Simulation summary

## AgVZr [P4/nmm], under an applied pressure of 5 GPa
DFT (r2SCAN) results
cell volume per atom: 17.1 Å³ per atom

## PtPd3 [P-6m2]
EAM (force field) results
cell volume per atom: 14.7 Å³ per atom

## Cd2MgSe4Zn [Pm], under an applied pressure of 0.5 GPa
DFT (PBEsol) results
cell volume per atom: 25.9 Å³ per atom

## TiTaCu [P4/nmm], at 3 GPa
hybrid DFT (HSE06) results
cell volume per atom: 15.3 Å³ per atom

## MgYScAu2 [I-4m2]
DFT (PBEsol) results
cell volume per atom: 21.7 Å³ per atom

## TaAlCu4 [F-43m]
HISS results
cell volume per atom: 13.3 Å³ per atom

## MgLi4P2 [P42/mnm]
r2SCAN+D3(BJ) results
cell volume per atom: 14.4 Å³ per atom

## Bi2O6Sr [P-31m], under an applied pressure of 9 GPa
DFT (PBEsol) results
cell volume per atom: 14.4 Å³ per atom
observed: Bi2O6Sr (P-31m) at ambient pressure: volume 15.77 Å³/atom (diffraction)

## stannite-type CZTS
DFT-LDA results
cell volume per atom: 18.8 Å³ per atom
observed: Cu2ZnSnS4 (I-4): volume 20.02 Å³/atom (293 K, diffraction)

## HfMgO5Si [Cc], under an applied pressure of 4 GPa
DFT (PBEsol) results
cell volume per atom: 11.8 Å³ per atom

## MgIn2SnAs4 [I-42m], +0.5% biaxial strain in the (001) plane
DFT (PBEsol) results
cell volume per atom: 27.9 Å³ per atom

## Al2PtRh [Fm-3m]
TM results
cell volume per atom: 13.7 Å³ per atom

## pyrite-type platinum dibismuthide
HISS results
cell volume per atom: 25.1 Å³ per atom
observed: volume 25.08 Å³/atom (diffraction)

## Cr3Hf2Mn [R-3m], under uniaxial strain of +1.2% in the [11-20] direction
PET-OMat-S (machine-learned potential) results
cell volume per atom: 14.7 Å³ per atom

## HfInMgPd [F-43m]
DFT (PBEsol) results
cell volume per atom: 18.6 Å³ per atom

## AlGa2NSb2 [Imm2]
optB86b-vdW results
cell volume per atom: 21.4 Å³ per atom

## CMo3NTa [Cm]
DFT (r2SCAN) results
cell volume per atom: 12.5 Å³ per atom

## CoFe2Pd [Cmmm]
DFT (PBEsol) results
cell volume per atom: 12.1 Å³ per atom

## AlAs4Ga5P2 [R3]
hybrid DFT (HSE06) results
cell volume per atom: 22.1 Å³ per atom

## AsLaPd [F-43m]
DFT (PBEsol) results
cell volume per atom: 23.2 Å³ per atom

## Na3CuAgAuC6 [Cm]
hybrid DFT (HSE06) results
cell volume per atom: 18.5 Å³ per atom

## Br5Cs2ITi [I4mm]
DFT (PBEsol) results
cell volume per atom: 34.7 Å³ per atom

## Mo6BGe2 [P-31m]
HISS results
cell volume per atom: 16.3 Å³ per atom

## transjordanite (dinickel phosphide)
DFT (PBEsol) results
cell volume per atom: 10.8 Å³ per atom
observed: volume 11.17 Å³/atom (diffraction)

## CdCsLiO2 [P3m1]
DFT (r2SCAN) results
cell volume per atom: 17.0 Å³ per atom

## HfN3NbV [Cm]
PET-OMAD-S (machine-learned potential) results
cell volume per atom: 10.3 Å³ per atom

## C2Ti3 [R-3c]
DFT (PBEsol) results
cell volume per atom: 11.7 Å³ per atom

## luzonite-type Ga3InP4
GFN1-xTB (tight binding) results
cell volume per atom: 23.1 Å³ per atom

## Cd2SeTe [P-4m2]
OFR2 results
cell volume per atom: 31.1 Å³ per atom

## MgNbPt2 [Cmmm]
DFT-LDA results
cell volume per atom: 15.3 Å³ per atom

## PtZnGe4N4 [P42/mcm]
hybrid DFT (HSE06) results
cell volume per atom: 31.7 Å³ per atom

## AsCa2ClI2Mg [Pm]
DFT (PBEsol) results
cell volume per atom: 35.8 Å³ per atom